{"formula": "SnWO5", "sg": "Pm", "xc": "GGA-PBEsol", "remark": "doubtful", "reciprocal of the direction-averaged inverse hole effective mass [m0]": 3.044}
{"formula": "Mg4TeO7", "sg": "F-43m", "case": "Ga substitutional on Mg, 1-in-8 replacement", "xc": "PET-OMat-S (machine-learned potential)", "ΔE_sub [eV]": 1.43}
{"formula": "In3AlO6", "sg": "R3", "xc": "PBE0@PBE", "calculated largest eigenvalue gap in the neighborhood of the Fermi level [eV]": 3.759, "calculated highest occupied to lowest unoccupied eigenvalue gap [eV]": 3.759}
{"formula": "LaAlO3", "sg": "Imma", "case": "neutral La-site vacancy, 40 atoms per supercell", "xc": "GGA-PBEsol", "average nearest-neighbor outward relaxation at the defect site [Å]": 0.096, "largest displacement of a host atom [Å]": 0.304}
{"formula": "V6As5P", "sg": "P-62m", "xc": "GGA-PBEsol", "formation enthalpy [eV per atom]": -0.58}
{"formula": "AuAgIn(110) surface", "sg": "F-43m", "case": "11.3 Å thick layer", "xc": "PBE+D4", "WF [eV]": 4.26}
{"formula": "GeSi2(001) surface", "sg": "C2/c", "case": "12.9 Å film with H-terminated surfaces", "xc": "GGA-PBE", "surface formation energy with respect to the bulk and H2 molecules [J/m^2]": 0.156}
{"formula": "pyrite-type PdSe2(001) surface", "case": "6.2 Å thick layer", "measured": "PdSe2 (puckered pentagonal layered, Pbca): work function = 4.88 eV (film, 20 layers, Kelvin probe force microscopy)", "xc": "GGA-PBEsol", "WF [eV]": 5.03}
{"formula": "InGaAl3As5", "sg": "Cm", "xc": "SevenNet-l3i5 (machine-learned potential)", "B0 [GPa]": 60}
{"formula": "MoMn", "sg": "Cmmm", "xc": "PET-OMat-S (machine-learned potential)", "formation enthalpy [eV per atom]": 0.10}
{"formula": "MgO(001) surface", "sg": "Fm-3m", "case": "4.3 Å thick layer", "measured": "bulk MgO (Fm-3m): band gap = 8.0 eV (probably optical gap)", "xc": "PBE+D3", "calculated electronic band gap [eV]": 3.37}
{"formula": "MgZn4O5", "sg": "C2/m", "xc": "r²SCAN", "minimum nearest-neighbour distance [Å]": 2.106}
{"formula": "WTe2", "case": "In substituting for W in a sheet, 1 in 12", "xc": "GGA-PBE", "cell spin magnetic moment [μB]": 1, "maximum site-projected spin moment [μB]": 0.094}
{"formula": "LiF", "sg": "I4/mmm", "case": "Hg substituting for Li, under +0.5% of biaxial strain in the (001) plane, 1 in 16", "xc": "LDA", "cell spin magnetic moment [μB]": 0.987, "maximum site-projected spin moment [μB]": 0.421}
{"formula": "MgCdSe2", "sg": "R3m", "xc": "r²SCAN+rVV10", "remark": "doubtful: it includes the strain energy of another functional's geometry", "formation enthalpy [eV per atom]": -1.08}
{"formula": "LuBi", "case": "slab cut parallel to the (001) plane, roughly 12 Å in thickness, outermost Bi sites occupied by As", "xc": "GGA-PBE", "mean distance to the closest neighbouring atom [Å]": 2.900, "thickness between the outermost atoms [Å]": 9.188, "distance from a substituent to the closest unsubstituted atom of the slab [Å]": 2.803}
{"formula": "chalcopyrite BeSnAs2", "case": "neutral Be-site vacancy, 32 atoms per supercell", "xc": "RPBE", "calculated largest eigenvalue gap in the neighborhood of the Fermi level [eV]": 0.570, "calculated highest occupied to lowest unoccupied eigenvalue gap [eV]": 0.000}
{"formula": "rutile GeO2", "sg": "P42/mnm", "measured": "a = 4.4, c = 2.9 Å (tetragonal), density = 6.239 g/cm³ (α, tetragonal, 293 K)", "xc": "GGA-PBE", "cell parameter a [Å]": 4.488, "c lattice constant [Å]": 2.911, "ρ_calc [g/cm^3]": 5.928, "mean distance to the closest neighbouring atom [Å]": 1.903, "minimum nearest-neighbour distance [Å]": 1.903}
{"formula": "MgCdZnCuO4", "sg": "Pm", "xc": "GGA-PBEsol", "formation enthalpy [eV per atom]": -1.33}
{"formula": "AlGa3Te4", "case": "sheet", "xc": "PBE0@PBE", "calculated electronic band gap [eV]": 2.37}
{"formula": "Sc3AlN4", "sg": "Pm-3m", "case": "S substitutional on N (next to 6 Sc), 1-in-16 replacement", "xc": "AM05", "remark": "doubtful: it includes the strain energy of another functional's geometry", "ΔE_sub [eV]": 2.10}
{"formula": "W3MoS5Se3", "sg": "P3m1", "case": "Sb substituting for Se (site 1 of 3), 1 in 9", "xc": "PBE+D3(BJ)", "remark": "doubtful: the moment doesn't fit the electron count, so bands are partly filled on this k-mesh", "cell spin magnetic moment [μB]": 0.750, "maximum site-projected spin moment [μB]": 0.091}
{"formula": "TiSnS4", "sg": "I-4", "xc": "LDA", "cell parameter a [Å]": 5.275, "c lattice constant [Å]": 10.19}
{"formula": "InAlSb2(110) surface", "sg": "I-42d", "case": "9.0 Å thick layer", "xc": "PW91", "remark": "doubtful: it includes the strain energy of another functional's geometry", "surface energy per unit area [J/m^2]": 0.44}